Computed values

| compound | space group | case | theory | remark | result | expt. |
|---|---|---|---|---|---|---|
| GeSc2Te4 | I-4m2, no. 119 | (100) surface plane, 14.6 Å thin film | PBEsol | - | ionization potential 4.79 eV | - |
| wurtzite GaSb | P63mc, no. 186 | (10-10) surface plane, 14.9 Å thin film | LDA | - | calculated minimum direct band gap 0.518 eV | GaSb (P63mc): band gap = 0.84 eV (nanostructure, monochromated valence EELS onset) |
| rocksalt RbBr | Fm-3m, no. 225 | (110) surface plane, 12.4 Å thin film | PBE | - | ionization potential 5.42 eV | - |
| AlBAs2 | R3m, no. 160 | neutral antisite As on the Al sublattice, calculated in a cell of 28 atoms | LDA | - | avg. 1NN radial relaxation around the defect (+ outward, − inward) 0.110 angstrom; largest displacement of a host atom 0.226 angstrom | - |
| Au | Fm-3m | (001) surface, 6.2 Å film | EAM (force field) | - | E_surf 0.62 J m-2 | Au (Fm-3m): mean surface energy = 1.4 J/m² (solid-vapor) |
| Cs2AgInCl2F4 | I4/mmm, no. 139 | - | LDA | doubtful: it includes the strain energy of another functional's geometry | E_mix (ref. Cs2AgInCl6 and Cs2AgInF6, both Fm-3m) 49.80 meV/atom | - |
| ordered Ba0.5Sr0.5Hf0.5Ti0.5O3 | F-43m, no. 216 | substitutional Y impurity at the Ba site, substitution level 1/4 | r²SCAN | - | lattice parameter along the a axis 8.062 angstrom; avg. dopant–NN distance (12 neighbors) 2.733 angstrom; ΔV/V (per-atom volumes) -1.232 % | - |
| TaWN2 | P3m1, no. 156 | - | PBEsol | - | electronic density of states near the Fermi level (within about 0.2 eV) 0.757 states/eV per atom; average Fermi velocity 2.789 10⁵ m/s | - |
| ZnSiN2 | R3m, no. 160 | (11-20) surface plane, 4.5 Å thin film | PBE+D3(BJ) | - | CBM depth below vacuum 4.49 eV | - |
| MnFeNi | P3m1 | - | r²SCAN | doubtful: it includes the strain energy of another functional's geometry | formation enthalpy 0.44 eV atom⁻¹ | - |
| ordered Sn0.5Si0.375Ge0.125 | Cm, no. 8 | - | GFN1-xTB (tight binding) | - | isotropic shear modulus μ (Hill approximation) 20.20 GPa; Young's modulus (Voigt–Reuss–Hill average) 54.57 GPa; largest normal-mode wavenumber at the simulation cell's Brillouin-zone center 453.6 1/cm; E_mix (ref. SnGe and SnSi, both Imm2) -49.31 meV/atom; ν_VRH 0.350; estimated Vickers hardness (empirical correlation) 3.051 GPa | - |
| MgCd2Cl6 | P-31m, no. 162 | nanosheet, thickness 1 layer | WC+SOC | - | conduction-band effective mass 0.48 m0 | - |